First-principles data

## SrBa2As2 in P-3m1
SevenNet-0 (machine-learned potential) results
cell volume per atom: 37.8 Å³/atom

## AsSF in P2<sub>1</sub>
r2SCAN+D3(BJ) results
cell volume per atom: 19.4 Å³/atom

## Ti<sub>3</sub>V<sub>2</sub>N<sub>4</sub> (titanium vanadium nitride) in C2/m, at 4 GPa
PBEsol results
cell volume per atom: 9.7 Å³/atom

## NbSn<sub>2</sub>S<sub>2</sub>Se<sub>4</sub> in P3m1, +1.2% biaxial strain in the (0001) plane
SCAN+rVV10 results
cell volume per atom: 23.8 Å³/atom

## BiTaSe<sub>4</sub> (bismuth tantalum selenide) in Pnna
SevenNet-l3i5 (machine-learned potential) results
cell volume per atom: 28.0 Å³/atom

## Ta4RhIn in I422
PBEsol results
cell volume per atom: 17.8 Å³/atom

## C<sub>10</sub>H<sub>9</sub>BrClNO<sub>2</sub> in P2<sub>1</sub>
rVV10 results
cell volume per atom: 10.5 Å³/atom
expt.: volume 10.69 Å³/atom (110 K, diffraction)

## Pb<sub>3</sub>SnZnTe<sub>5</sub> (lead tin zinc telluride) in R3m
PBEsol results
cell volume per atom: 30.6 Å³/atom

## LaCoGe (lanthanum cobalt germanide) in P4/nmm
r2SCAN results
remark: doubtful: it relaxed to a cell whose proportions differ from the given one's by over 8%
cell volume per atom: 21.1 Å³/atom
expt.: volume 20.60 Å³/atom (diffraction)

## Fe3Co3Pt2Ni2 in P4mm
PBEsol results
cell volume per atom: 11.7 Å³/atom

## Co<sub>2</sub>B (dicobalt boride) in I4/mcm
MACE-MPA-0 (machine-learned potential) results
cell volume per atom: 8.6 Å³/atom
expt.: volume 8.85 Å³/atom (diffraction)

## ScHfAu<sub>4</sub>Si<sub>2</sub> (scandium hafnium gold silicide) in Amm2, -1.6% biaxial strain in the (001) plane
SevenNet-l3i5 (machine-learned potential) results
cell volume per atom: 17.6 Å³/atom

## Pu<sub>4</sub>BiN<sub>3</sub> (plutonium bismuth nitride) in Pm-3m
PET-OMat-S (machine-learned potential) results
cell volume per atom: 20.4 Å³/atom

## W<sub>2</sub>B<sub>3</sub> (tungsten boride) in Imm2, -0.5% biaxial strain in the (100) plane
SevenNet-0 (machine-learned potential) results
cell volume per atom: 9.9 Å³/atom

## Sr<sub>2</sub>Os<sub>4</sub>GeP<sub>3</sub> in Amm2, at 6 GPa
PBEsol results
cell volume per atom: 16.8 Å³/atom

## Ir-Co-Ru compound Ir<sub>3</sub>Co<sub>4</sub>Ru in Cm
r2SCAN results
remark: doubtful
cell volume per atom: 12.8 Å³/atom

## Mg-Hf-Au compound Mg<sub>3</sub>HfAu<sub>4</sub> in P4/mmm
LDA results
cell volume per atom: 17.2 Å³/atom

## C7H10Se5 in P1
rVV10 results
cell volume per atom: 13.0 Å³/atom

## BaRu<sub>2</sub>Ge<sub>2</sub> (barium ruthenium germanide) in Fddd, at 1.5 GPa
BEEF-vdW results
cell volume per atom: 21.8 Å³/atom

## Ti-Fe-Co-In compound Ti<sub>8</sub>FeCo<sub>3</sub>In<sub>4</sub> in P1, at 4 GPa
PET-OMAD-S (machine-learned potential) results
cell volume per atom: 15.7 Å³/atom

## InBiSe2 in Pm
PBEsol results
cell volume per atom: 26.6 Å³/atom

## HfRh<sub>4</sub>In<sub>2</sub>Si (hafnium rhodium indium silicide) in P4/mmm, -1% biaxial strain in the (001) plane
r2SCAN results
cell volume per atom: 15.5 Å³/atom

## Ca-Y-Pt-Ga compound CaYPt<sub>2</sub>Ga in Imm2
MACE-MPA-0 (machine-learned potential) results
cell volume per atom: 21.2 Å³/atom

## fluorite-type silicon(IV) oxide
LDA results
cell volume per atom: 7.7 Å³/atom
expt.: SiO2 (P3221): volume 12.56 Å³/atom (diffraction)